Calculated properties

Q: What does r²SCAN+D3(BJ) give for trigonal GaSF in P3m1?
A: The directionally averaged hole effective mass (harmonic mean) is 1.850 m_0.

Q: What does SOGGA give for the (110) tetragonal ordered ZnSe0.5Te0.5 surface in I-42d (18.6 Å thin film)?
A: The E_vac − E_VBM is 5.32 eV.

Q: What does r²SCAN give for trigonal V10Si6C in P-31m?
A: The density of states within about 0.4 eV of the Fermi energy is 0.657 states/eV per atom.

Q: What does PBEsol+SOC give for a slab cut parallel to the (111) plane of CoPt3 (approx. thickness 11 Å, Ti instead of the outermost Co)?
A: The net magnetic moment μ is 0.40 Bohr magnetons per atom.

Task: estimate the r²SCAN result for orthorhombic Sr2FeCoN4 in Cmc21.
Answer: ρ 5.157 g/cm^3, mean nearest-neighbor separation 1.946 Å, a-axis length 5.532 Å, unit-cell parameter b 10.94 Å, lattice parameter c 7.365 Å and mean interatomic distance between iron and its 4 nearest neighbouring atoms 1.770 Å

Q: What does HSE give for the (001) surface of aragonite CaCO3 in Pnma (4.0 Å film)?
A: The theoretical band gap is 5.45 eV.

Q: What does GAM give for the (010) surface of CdZn3S4 in Cm (3.9 Å film) (remark: doubtful: it includes the strain energy of another functional's geometry)?
A: The γ_surf is 0.25 J/m^2.

Task: estimate the SevenNet-0 (machine-learned potential) result for the (001) surface of SnF3 in Fm-3m (4.3 Å film).
Answer: γ_surf 0.25 J/m^2

Task: estimate the r²SCAN result for the (11-20) trigonal InAl3P2Sb2 surface in P3m1 (4.2 Å thin film).
Answer: γ_surf 0.52 J/m^2

Task: estimate the GGA-PBEsol result for Ga on the Si site in monoclinic SiP2O7 in P21/c (substitution level 1/4).
Answer: theoretical max. energy gap near E_F 5.045 eV and theoretical HOMO-LUMO gap 0.000 eV

Q: What does GGA-PBEsol give for Se on the P site in hexagonal Ti4N2PSb in P-6m2 (substitution level 1/4)?
A: The density of states within about 0.4 eV of the Fermi energy is 0.536 states/eV per atom.

Task: estimate the r²SCAN+SOC result for tetragonal BaCuSi in P4/nmm.
Answer: density of states within about 0.2 eV of the Fermi energy 0.484 states/eV per atom

Q: What does HSE give for N on the O site (site 1 of 6) in monoclinic La3LuO6 in Pm (substitution level 1/18)?
A: The substitution energy E_sub is 5.54 eV.

Q: What does SOGGA give for a (110) film of NbAu2Ag (about 8 Å thick)?
A: The WF is 4.54 eV.

Task: estimate the vdW-DF-cx+U result for Cs2Cu2Cd2Se3S in Cm (remark: doubtful: it includes the strain energy of another functional's geometry).
Answer: enthalpy of mixing ΔH_mix from the Cmme end members CsCuCdSe2 and CsCuCdS2 1.765 meV atom⁻¹

Task: estimate the HSE03+SOC result for the (110) tetragonal BaPdZnSb2 surface in P4/nmm (9.5 Å thin film) (remark: doubtful: it includes the strain energy of another functional's geometry).
Answer: γ_surf 0.59 J/m^2

Task: estimate the GAM result for In on the Sr site in orthorhombic perovskite SrZrO3 in Pnma (substitution level 1/8) (remark: doubtful: it includes the strain energy of another functional's geometry).
Answer: substitution energy E_sub 4.61 eV

Task: estimate the optPBE-vdW result for the (100) orthorhombic Co5Ag3 surface in Imm2 (6.6 Å thin film).
Answer: theoretical band gap 0.00 eV

Q: What does r²SCAN give for Co substituting for Fe in FeGe2 in I4/mcm (1 in 8)?
A: The density of states within about 0.4 eV of the Fermi energy is 0.429 states/eV per atom, the spin polarization around the Fermi energy is -10.82 %, the total spin moment per cell is 12.64 μ_B and the maximum local spin moment is 1.990 μ_B.

Task: estimate the optB88-vdW result for the (001) cubic TaSn surface in P213 (10.8 Å thin film).
Answer: density of states within about 0.2 eV of the Fermi energy 0.554 states/eV per atom

Q: What does HSE give for triclinic Li6CuB4O10 in P1 (remark: doubtful)?
A: The theoretical max. energy gap near E_F is 4.246 eV.

Q: What does GGA-PBEsol give for Cu substituting for Pd (site 4 of 4) in YTi2Pd9 in P4/mmm (1 in 18)?
A: The density of states within about 0.4 eV of the Fermi energy is 0.258 states/eV per atom.

Q: What does HSE give for In on the Zn site (site 2 of 2) in orthorhombic ordered Mg0.5Zn0.5O in C222 (substitution level 1/12)?
A: The theoretical max. energy gap near E_F is 3.254 eV and the theoretical HOMO-LUMO gap is 0.000 eV.
As measured, Mg0.5Zn0.5O (alloy, P63mc) has a band gap of 4.5 eV (film).

Task: estimate the HSE result for Ti substituting for Zr (site 2 of 3) in Zr3Al2 in P42/mnm (1 in 24) (remark: doubtful: it includes the strain energy of another functional's geometry).
Answer: substitution energy E_sub 0.49 eV